DFT results

Formula & Space group & Method & Result & measured \\
\hline
KCu$_{2}$NbS$_{4}$ & Ama2, #40 & r2SCAN & refractive indices for light polarised (along a) 2.189; refractive indices for light polarised (along b) 2.115; refractive indices for light polarised (along c) 2.400 & - \\
Ag$_{2}$GeSiS$_{4}$ & Pmn2$_{1}$, #31 & r2SCAN & refractive indices for light polarised (along a) 3.005; refractive indices for light polarised (along b) 2.445; refractive indices for light polarised (along c) 2.623 & - \\
tellurium dioxide & Fdd2, #43 & r2SCAN & refractive indices for light polarised (along a) 2.147; refractive indices for light polarised (along b) 2.280; refractive indices for light polarised (along c) 1.839 & TeO2 (P41212): refractive index = 2.27 (at 589 nm, in the basal plane); TeO2 (paratellurite, P41212): refractive index = 2.3373 (at 1152 nm, along c, 298 K) \\
yttrium oxytungstate & P2$_{1}$2$_{1}$2$_{1}$, #19 & r2SCAN & refractive indices for light polarised (along a) 2.068; refractive indices for light polarised (along b) 2.070; refractive indices for light polarised (along c) 2.068 & - \\
La4Ga6O15 & Ima2 & r2SCAN & refractive indices for light polarised (along a) 1.942; refractive indices for light polarised (along b) 1.961; refractive indices for light polarised (along c) 1.981 & - \\
ZnInAlSe$_{4}$ & I$\bar{4}$, #82 & r2SCAN & refractive indices for light polarised (across c) 2.523; refractive indices for light polarised (along c) 2.510 & - \\
alpha-lead orthovanadate & C2, #5 & r2SCAN & refractive indices for light polarised (along b) 2.170; refractive indices for light polarised (at θ = 16° from z and φ = 180° from x) 2.197; refractive indices for light polarised (at θ = 74° from z and φ = 0° from x) 2.337 & - \\
Zn$_{3}$GaRhO$_{6}$ & R3m, #160 & r2SCAN & refractive indices for light polarised (across c) 2.322; refractive indices for light polarised (along c) 2.092 & - \\